Simulation summary

Phosphorus on the silicon site (PSi) (site 5 of 9) in GeSi9 (space group No. 160) (1-in-36 replacement) was studied in DFT-PBEsol, where its unit cell dimension a equals 3.859 angstrom, its cell parameter along the c axis equals 47.00 angstrom, its average distance from the dopant site to its 4 nearest neighbors equals 2.380 angstrom and its relative change in volume per atom equals -0.474 %.
Within DFT-PBEsol, arsenic on the silicon site (AsSi) (next to 2 Co and 2 Ni) in CoNi2Si6 (space group No. 71) (1-in-24 replacement) is found to have a unit cell dimension a of 3.790 angstrom, a b lattice parameter of 5.368 angstrom, a cell parameter along the c axis of 11.40 angstrom, an average distance from the dopant site to its 4 nearest neighbors of 2.358 angstrom and a relative change in volume per atom of 1.298 %.
Sb2SeTe2 (space group P21/m) was studied in DFT-PBE, where its unit cell dimension a equals 7.369 angstrom, its b lattice parameter equals 4.251 angstrom, its cell parameter along the c axis equals 10.87 angstrom, its density ρ equals 5.793 g/cc, its ⟨dNN⟩ equals 2.886 angstrom and its interaxial angle β in the conventional cell equals 103.4 °.
Ge3N8Si2Sn (space group No. 6) was studied in DFT (r2SCAN), where its unit cell dimension a equals 7.979 angstrom, its b lattice parameter equals 3.070 angstrom and its cell parameter along the c axis equals 8.076 angstrom.
Within DFT-PBE, K6O7Si2 (space group No. 14) is found to have a unit cell dimension a of 6.532 angstrom, a b lattice parameter of 8.980 angstrom and a cell parameter along the c axis of 11.05 angstrom.
Platinum on the copper site (PtCu) in BiCuOSe (space group No. 129) (1-in-8 replacement) was studied in DFT (r2SCAN), where its unit cell dimension a equals 3.956 angstrom, its cell parameter along the c axis equals 9.111 angstrom, its average distance from the dopant site to its 8 nearest neighbors equals 2.835 angstrom and its relative change in volume per atom equals 2.725 %.
montroydite (HgO) (space group No. 62) was studied in r2SCAN+D3(BJ), where its unit cell dimension a equals 6.640 angstrom, its b lattice parameter equals 5.528 angstrom and its cell parameter along the c axis equals 3.541 angstrom. As measured, it has a = 6.613, b = 5.521, c = 3.522 Å (diffraction, on the paper's own axes).
Boron on the germanium site (BGe) (6-fold site) in Ge3N8Si3 (space group No. 166) (1-in-6 replacement) was studied in DFT-PBEsol, where its unit cell dimension a equals 5.590 angstrom, its cell parameter along the c axis equals 13.64 angstrom, its average distance from the dopant site to its 6 nearest neighbors equals 1.921 angstrom and its relative change in volume per atom equals -2.339 %.
As substituting for Se (site 1 of 3) in Hf2SnSe6 (space group P-3m1) (1 in 24) was studied in PBE+D3(BJ), where its unit cell dimension a equals 3.760 angstrom, its cell parameter along the c axis equals 18.05 angstrom, its average distance from the dopant site to its 3 nearest neighbors equals 2.664 angstrom and its relative change in volume per atom equals -1.307 %.
Within DFT-PBEsol, Ga2Al2P3As (space group Amm2) is found to have a unit cell dimension a of 3.897 angstrom, a b lattice parameter of 7.792 angstrom and a cell parameter along the c axis of 11.01 angstrom.
AlTa (space group No. 123) was studied in DFT-PBEsol, where its unit cell dimension a equals 2.806 angstrom and its cell parameter along the c axis equals 4.162 angstrom.
Within DFT-PBE, GeNi2Si (space group No. 11) is found to have a unit cell dimension a of 5.296 angstrom, a b lattice parameter of 3.403 angstrom, a cell parameter along the c axis of 5.764 angstrom, a density ρ of 6.973 g/cc, a ⟨dNN⟩ of 2.317 angstrom and an interaxial angle β in the conventional cell of 90.04 °.
Zinc on the silicon site (ZnSi) in CoNi3Si8 (space group No. 221) (1-in-16 replacement) was studied in DFT-PBE, where its unit cell dimension a equals 5.413 angstrom, its average distance from the dopant site to its 4 nearest neighbors equals 2.416 angstrom and its relative change in volume per atom equals 0.397 %.
Sb substituting for Se (site 5 of 5) in TiSn2SSe5 (space group P3m1) (1 in 20) was studied in PBE+D3(BJ), where its unit cell dimension a equals 3.692 angstrom, its cell parameter along the c axis equals 18.08 angstrom, its average distance from the dopant site to its 3 nearest neighbors equals 3.007 angstrom and its relative change in volume per atom equals 0.269 %.
Within DFT-PBE, Nb substituting for W in WMoCuAl5 (space group P4/mmm) (1 in 4) is found to have a unit cell dimension a of 3.777 angstrom, a cell parameter along the c axis of 8.336 angstrom, an average distance from the dopant site to its 12 nearest neighbors of 2.736 angstrom and a relative change in volume per atom of 0.774 %.
Indium on the tin site (InSn) in AuPtSn2 (space group No. 164) (1-in-18 replacement) was studied in DFT-PBE, where its unit cell dimension a equals 4.286 angstrom, its cell parameter along the c axis equals 5.581 angstrom, its average distance from the dopant site to its 6 nearest neighbors equals 2.856 angstrom and its relative change in volume per atom equals -0.158 %.